* Br4Li2Sr [Imma, orthorhombic]: r²SCAN magnetic moment 0.00 μB/atom
* RhTa7Nb7TcO40 [Cm]: r²SCANh magnetic moment 0.00 μB/atom
* Ge2KLaS6Se2Sr2 [P2_1/m, monoclinic]: GGA-PBEsol magnetic moment 0.00 μB/atom
* AlGeNaSe4 [I222, orthorhombic]: r²SCAN+rVV10 magnetic moment 0.00 μB/atom
* C8Cs [P6_222, hexagonal]: r²SCAN magnetic moment 0.00 μB/atom
* Mg3WO6 [R-3]: r²SCAN magnetic moment 0.00 μB/atom
* Ca3Hf5C5O3 [P4/mmm]: r²SCAN magnetic moment 0.00 μB/atom
* BiClHgO2 [P2_1/m, monoclinic]: r²SCAN+D4 magnetic moment 0.00 μB/atom
* Pt2CoGa [I4/mmm]: r²SCAN magnetic moment 0.55 μB/atom
* CdGa2H4P4 [I-4, tetragonal]: HSE magnetic moment 0.00 μB/atom
* Ge3KP3 [Pnma, orthorhombic]: r²SCAN+rVV10 magnetic moment 0.00 μB/atom
* PtSbAs [Pca21]: r²SCAN+rVV10 magnetic moment 0.00 μB/atom
* O6Rb3Sr2Ta [C2/m, monoclinic]: r²SCAN+rVV10 magnetic moment 0.00 μB/atom
* MnO4SnZn [P4_122, tetragonal]: r²SCAN magnetic moment 0.00 μB/atom
* Pd2Zn5 [Ibam, orthorhombic]: r²SCAN magnetic moment 0.00 μB/atom
* MoO6Ta2 [P2/m, monoclinic]: r²SCAN+U magnetic moment 0.00 μB/atom
* As2Ca2O7 [P4_12_12, tetragonal]: r²SCAN magnetic moment 0.00 μB/atom
* C3CaPd [P6/mmm, hexagonal]: r²SCAN magnetic moment 0.00 μB/atom
* IrMoO4 [P2/c, monoclinic]: r²SCAN+U magnetic moment 0.17 μB/atom
* MgRbSb [Cmcm, orthorhombic]: r²SCAN magnetic moment 0.00 μB/atom
* Hf3Ru2Sn2 [I4/mmm]: r²SCAN magnetic moment 0.00 μB/atom
* Ti5C4Bi [R-3m]: r²SCAN (remark: the magnetic order is undecided) magnetic moment 0.00 μB/atom
* B2FeMn [Pmc2_1, orthorhombic]: r²SCAN magnetic moment 1.09 μB/atom [experimental value: B2FeMn (alloy, Pnma): saturation moment per atom 0.6816 μB (magnetometry)]
* Al2Ge3O9 [P321, trigonal]: r²SCAN magnetic moment 0.00 μB/atom